Computed values

formula, symmetry, system, method, remark, theoretical minimum direct energy gap [eV], observed
AgOF(010) surface, C2/m, 9.6 Å thick, HSE06, -, 0.746, -
SnAg₂S₂Te, Cmc2₁, -, LDA, doubtful: the gap is so narrow that the bands may be crossed or inverted, 0.096, -
Li₄SeO₅(001) surface, C2/c, 15.5 Å thick, PBEsol, -, 2.771, -
AlLaO₃, C2/c, -, HSE06, -, 6.278, "AlLaO3 (R-3c): band gap 5.6 eV (single crystal, optical measurement)"
Pt₃TeS₅, Cm, "atomically thin sheet, 1-layer-thick film", OFR2, -, 1.381, -
CaAlAsO, P63mc, -, sX-LDA, -, 2.700, -
In₄Se₃S, Pm, "atomically thin sheet, 2 ML", rVV10, -, 0.871, -
RbKC2, Pnma, "(010) surface, 14.3 Å film", LDA, -, 2.798, -
Cs₂TeCl₄Br₂(100) surface, I4/mmm, 11.3 Å thick, HSE06, -, 3.343, -
InBiTe2, R3m, "(11-20) surface, 13.1 Å film", HISS, -, 1.133, -
MgZnO2, Pmma, -, HSE12, -, 5.139, "MgZnO2 (alloy, P63mc): band gap 4.5 eV (film)"
TlLiCl₄, C2/m, "atomically thin sheet, 3 ML", r²SCAN+D3(BJ), -, 2.625, -